When Mo2Co2PtNi (P4/mmm) (in the Fe2Co2PtNi lattice) is calculated with PBEsol (remark: without LO-TO splitting), the highest-frequency Γ mode without LO–TO splitting is 308 cm⁻¹. We ran r2SCAN on AlAsO4 (P3121) (+0.75% biaxial strain in the (0001) plane) and found that its lowest ω_opt(Γ) (< 0 if imaginary) is 48.89 cm⁻¹. We ran HSE06 on Fe6AlGaSi4 (I4/mmm) and found that its density of electronic states g(E) within roughly 0.4 eV on either side of the Fermi level is 0.186 states/eV per atom. When S (C222_1) (-0.75% (001) biaxial strain) is calculated with HSE06+D3, the distance from S to its farthest first-shell neighbor is 2.004 Å and the strain along the (001) plane normal is 0.221 %. We ran PBEsol on K3F2Br (Immm) and found that its relative permittivity ε_r (electronic contribution, averaged over directions) is 2.263 and its direction-averaged n(0) is 1.504. When Cu3TaS2Te2 (Cmm2) is calculated with LDA (remark: doubtful: it includes the strain energy of another functional's geometry), the ΔH_f is -0.42 eV per atom. When Cs3F2Cl (P-3m1) is calculated with MGGAC (remark: doubtful), the hole effective mass (harmonic mean over directions) is 4.450 m_0. We ran HSE06 on BeHgS2 (I-42d) and found that its theoretical smallest direct gap is 2.527 eV and its hole effective mass (harmonic mean over directions) is 0.580 m_0. When Sn2Ge2STe3 (R3m) (+3% (0001) biaxial strain) is calculated with r2SCAN, the theoretical VBM–CBM gap is 0.62 eV. When YHfAl6 (P-6m2) is calculated with r2SCAN, the ΔH_f is -0.39 eV per atom. We ran EAM (force field) on ZrNi6Al (P4/mmm) (-1.5% biaxial strain in the (110) plane) and found that its V/N is 12.3 Å3/atom. When KRb3Ag4Se4 (I4mm) (+1.8% [001]/[110] shear strain) is calculated with PBEsol, the strain energy is 0.285 meV per atom and the shear stress is 0.190 GPa. When Nb4SeS3 (P-6m2) is calculated with PBEsol, the ΔH_f is -1.00 eV per atom. When BaSrMoWO8 (I-4m2) is calculated with r2SCAN-L, the V/N is 18.0 Å3/atom. When Ba2ScSbO6 (Fm-3m) ((001) plane strained biaxially by +2.25%, remaining dimensions unchanged) is calculated with N12, the theoretical VBM–CBM gap is 3.17 eV. Experiment gives unstrained Ba2ScSbO6 (Fm-3m) a band gap of 4.2 eV (powder, diffuse reflectance). We ran PBEsol on ScZrRuRh (F-43m) and found that its intrinsic resistivity at 300 K is 10.2 μΩ cm.